Calculated properties

Calculations on In2Ga5As2Sb5 (Cm) (+1% biaxial strain parallel to (100), zero out-of-plane strain) with PBE yield a theoretical energy band gap of 0.00 eV. With LDA, we obtain for ZrTi2O6 (C2) (-1.5% biaxial strain in the (100) plane) a theoretical energy band gap of 3.72 eV. Calculations on ordered Si0.5Ge0.25Sn0.25 (R3m) with PW91 yield a theoretical energy band gap of 0.00 eV. Calculations on a sheet of WSSe (+1.5% uniaxial strain along a shortest lattice vector, other dimensions held) with PW91 yield a theoretical energy band gap of 1.74 eV. With r2SCAN, we obtain for ZrRuB (P-62m) a theoretical energy band gap of 0.00 eV. Calculations on TeMoO6 (Cmcm) with PBEsol yield a theoretical energy band gap of 0.00 eV. Calculations on ZnTe (+3% equibiaxial strain in (001)) with HSE06@PBE yield a theoretical energy band gap of 1.93 eV. In experiments on unstrained ZnTe (F-43m), the band gap is 2.26 eV. Calculations on cubic CsPbF3 with LDA yield a theoretical energy band gap of 2.22 eV. Calculations on YNi2B2C (I4/mmm) (+2% equibiaxial strain in (001)) with vdW-DF-cx yield a theoretical energy band gap of 0.00 eV. Experimentally, unstrained YNi2B2C (I4/mmm) has a band gap of 0 eV (a metal, no gap). With PBEsol, we obtain for awaruite (FeNi3) (+0.5% [001] uniaxial strain) a theoretical energy band gap of 0.00 eV. Calculations on KNbO3 (Pm-3m) (+2.25% biaxial strain in the (001) plane) with HSE06 yield a theoretical energy band gap of 2.60 eV. Calculations on BAlSb2 (P3m1) with HSE03 yield a theoretical energy band gap of 0.00 eV. Calculations on ZrAlFe4 (Pmma) (spin-polarized, FM) with PW91 yield a theoretical energy band gap of 0.00 eV. With r2SCANh, we obtain for Sc3Si6N11 (P4bm) (constrained to the Y3Si6N11 lattice) a theoretical energy band gap of 3.56 eV. Calculations on CdHg2Zn5S8 (Pm) with PBE0@PBE yield a theoretical energy band gap of 2.84 eV. With PBE, we obtain for YTe (P-6m2) (+0.75% equibiaxial strain in (0001)) a theoretical energy band gap of 0.00 eV. In experiments on unstrained YTe (Fm-3m), the band gap is 0 eV (a metal, no gap).